Simulation summary

| formula | space group | case | theory | remark | highest Γ-point phonon frequency [cm-1] | experimental value |
|---|---|---|---|---|---|---|
| PtNiAl₂ | Fm-3m, no. 225 | - | DFT-PBEsol | without LO-TO splitting | 321 | - |
| GaAs | P4₂/mnm, no. 136 | - | DFT-PBEsol | without LO-TO splitting | 279 | GaAs (F-43m): highest zone-centre phonon = 269 cm⁻¹ (far-infrared ellipsometry) |
| Te | P3121 | +3% shear strain between [0001] and [1-100] | DFT-PBEsol | doubtful: it relaxed to a cell whose proportions differ from the given one's by over 8%; without LO-TO splitting | 129 | unstrained Te (P3221): highest zone-centre phonon = 141 cm⁻¹ (Raman at room temperature) |
| LaYSn₂ | P4/mmm, no. 123 | - | PET-OMat-S (machine-learned potential) | without LO-TO splitting | 134 | - |
| Ag₂CdThTe₄ | P2/m, no. 10 | - | PET-MAD-S 1.6 (machine-learned potential) | without LO-TO splitting | 146 | - |
| Sr₂LaNbO₆ | C2/m, no. 12 | - | SevenNet-0 (machine-learned potential) | without LO-TO splitting | 710 | - |
| Ga5Al2P3Sb4 | R3m | +3% biaxial strain in the (0001) plane, other dimensions held | DFT (r2SCAN) | without LO-TO splitting | 423 | - |
| RbScO₂ | P6₃/mmc, no. 194 | at p = 6 GPa | DFT-PBEsol | without LO-TO splitting | 611 | - |
| MgCdSe2 | P4/mmm | - | vdW-DF3-opt2 | without LO-TO splitting | 175 | - |
| Hg₄S₃Te | P3m1, no. 156 | - | PET-OMAD-S (machine-learned potential) | without LO-TO splitting | 280 | - |
| BaSrMg4Ag6 | P6/mmm | +3% biaxial strain in the (10-10) plane | DFT-PBEsol | without LO-TO splitting | 241 | - |
| InGa₆P₇ | I-4m2, no. 119 | - | DFT-PBEsol | without LO-TO splitting | 379 | - |
| HfCrSi₂C₄ | P3m1, no. 156 | keeping the HfTaSi₂C₄ lattice | hybrid DFT (HSE06) | without LO-TO splitting | 772 | - |
| AuGeSiP₃ | Cm, no. 8 | - | DFT-PBEsol | without LO-TO splitting | 482 | - |
| Ga₃PAsSb | C222, no. 21 | - | PET-OMat-S (machine-learned potential) | without LO-TO splitting | 319 | - |
| CsSiS₃ | P-1, no. 2 | ε_[100] = -0.75%, uniaxial | DFT-PBEsol | without LO-TO splitting | 550 | - |
| Sr₂ZrAlO₆ | Fm-3m, no. 225 | - | PET-OMAD-S (machine-learned potential) | without LO-TO splitting | 783 | - |
| Ga₂AlBAs₄ | P3m1, no. 156 | - | DFT (r2SCAN) | without LO-TO splitting | 614 | - |
| MgY₃S | Pm-3m, no. 221 | - | DFT (LDA) | without LO-TO splitting | 418 | - |
| AgRhF₄ | Cmmm, no. 65 | - | optB88-vdW | without LO-TO splitting | 509 | - |
| monoclinic Ag₂CO₃ | - | biaxially strained by +1.5% in the (010) plane, cell otherwise fixed | DFT-PBEsol | without LO-TO splitting | 1487 | - |
| H₄GeNCl₃ | R3, no. 146 | - | r2SCAN+D3(BJ) | without LO-TO splitting | 3417 | - |
| Cu₃Ge | Pm-3m, no. 221 | - | DFT-PBEsol | without LO-TO splitting | 227 | - |
| Mg₄ZnO₅ | R-3m, no. 166 | - | PET-MAD-S 1.6 (machine-learned potential) | without LO-TO splitting | 703 | - |